First-principles data

When ordered Ge₁.₅Si₁.₅N₄ [R3, rhombohedral] (-2.4% biaxial strain in the (10-10) plane, other dimensions held) is calculated with PBE0@PBE, the calculated band gap is 5.82 eV. When Rb3Cl2Br [P-6m2] (+1.2% uniaxial strain along [0001]) is calculated with HSE06@PBE, the calculated band gap is 5.30 eV. We ran vdW-DF2 on GaLu₂O₆Sc [P6̄m2, hexagonal] (+4.5% uniaxial strain along [1-100], other dimensions held) and found that its calculated band gap is 2.91 eV. When SbTe4 [P4/mcc] is calculated with TPSS, the calculated band gap is 0.00 eV. We ran GW (G₀W₀@PBE) on GeO₂ [P4₂/mnm, tetragonal] (on the lattice of TiO2) and found that its calculated band gap is 2.19 eV. Measurements on unstrained GeO2 (rutile, P42/mnm) find a band gap of 4.68 eV. We ran PBE+D3 on Bi₂Cu₂MgO₈Sr₂ [I4/mmm, tetragonal] (at 4.5 GPa) and found that its calculated band gap is 0.00 eV. We ran DFT-PBEsol on As₂Ba₂Ca₃O₂ [I4/mmm, tetragonal] and found that its calculated band gap is 1.10 eV. We ran DFT-PBE on O₅SbTa [I4mm, tetragonal] and found that its calculated band gap is 1.23 eV. We ran DFT-PBE on Ga₇P₄Sb₃ [Cm, monoclinic] (Cm order with 48% unlike pairs) (remark: doubtful: the gap is so narrow that the bands may be crossed or inverted) and found that its calculated band gap is 0.14 eV. When ordered CuIn₀.₅Al₀.₅O₂ [C2/m, monoclinic] (+0.5% biaxial strain in the (010) plane) is calculated with PBE+U+D3, the calculated band gap is 1.06 eV. When KLiTe [P4/nmm, tetragonal] is calculated with DFT (LDA), the calculated band gap is 2.59 eV. We ran DFT-PBE on HfO₈SiTiZr [I4̄m2, tetragonal] and found that its calculated band gap is 3.66 eV. When cubic BaO₃Sn is calculated with HSE06@PBE, the calculated band gap is 2.00 eV. Measurements on it find a band gap of 2.99 eV (cubic perovskite, single crystal, 297 K, indirect, optical transmission). When stishovite (SiO2) [P42/mnm] is calculated with GLLB-SC, the calculated band gap is 8.62 eV. Experiment gives it an optical gap of 8.75 eV (single crystal, 290 K, optical absorption threshold). When GeSi4C5 [Cm] (at 8 GPa) is calculated with HSE06@PBE, the calculated band gap is 2.30 eV. We ran LDA (VWN) on As₂GaSn [R3̄m, rhombohedral] (at 7.5 GPa) and found that its calculated band gap is 0.00 eV.